1. tetragonal W3B2 in P4/mbm, no. 127, C-on-B substitution, 1 in every 12 substituted: DFT (r2SCAN) lattice parameter a 6.040 Å, length of lattice vector c 3.140 Å, mean distance between the dopant and the closest atom 2.309 Å, volume change per atom -0.181 %
2. trigonal CoAuIn3 in P3m1, no. 156: DFT (r2SCAN) lattice parameter a 4.516 Å, length of lattice vector c 5.531 Å
3. rhombohedral Ni3C, S-on-C substitution, 1 in every 8 substituted: DFT (r2SCAN) lattice parameter a 4.621 Å, length of lattice vector c 12.85 Å, average distance from the dopant site to its 6 nearest neighbors 2.063 Å, volume change per atom 3.314 %
4. trigonal YNi6Ge6 in P-31m, no. 162: DFT (r2SCAN) lattice parameter a 5.124 Å, length of lattice vector c 7.814 Å
5. cubic Sc2O3 in Ia-3: DFT-PBEsol lattice parameter a 9.788 Å [lab value: a = 9.79 Å (D5_3 (bixbyite type))]
6. monoclinic Sr7Ca3 in C2/m, no. 12, Sc-on-Sr substitution (site 3 of 4), 7.14% Sc substitution: DFT (r2SCAN) lattice parameter a 21.18 Å, unit-cell parameter b 5.813 Å, length of lattice vector c 8.333 Å, average distance from the dopant site to its 12 nearest neighbors 4.014 Å, volume change per atom -4.072 %
7. infinite-layer CaCuO2: DFT (r2SCAN) lattice parameter a 3.834 Å, length of lattice vector c 3.163 Å [lab value: a = 3.85, c = 3.16 Å (tetragonal)]
8. trigonal Sc6PtBi2 in P31m, no. 157: DFT (r2SCAN) lattice parameter a 7.841 Å, length of lattice vector c 3.948 Å
9. hexagonal PtTe in P63/mmc, no. 194: DFT (r2SCAN) lattice parameter a 4.239 Å, length of lattice vector c 5.630 Å, mass per unit volume 12.23 g/cc, mean nearest-neighbour (NN) spacing 2.819 Å, minimum distance between any two atoms 2.815 Å [lab value: a = 4.111, c = 5.446 Å (diffraction)]
10. SrLaCu2As2 in P-3m1: DFT (r2SCAN) lattice parameter a 4.191 Å, length of lattice vector c 8.637 Å
11. hexagonal Mo4AlGeC2 in P-6m2, no. 187: DFT (r2SCAN) lattice parameter a 3.074 Å, length of lattice vector c 13.00 Å
12. A15 Nb3Al in Pm-3n, no. 223, Sb-on-Al substitution, 1 in every 8 substituted: DFT (r2SCAN) lattice parameter a 5.198 Å, average distance from the dopant site to its 12 nearest neighbors 2.956 Å, volume change per atom 0.863 %